DFT results

Within DFT-PBEsol, CoFe in P-6m2, no. 187 is found to have an atomic volume of 9.8 Å³/atom. Measurements on CoFe (Pm-3m) find a volume of 11.66 Å³/atom (diffraction).
Within DFT-r2SCAN, V2PdAgS4 in P-3m1, no. 164 is found to have an atomic volume of 16.5 Å³/atom.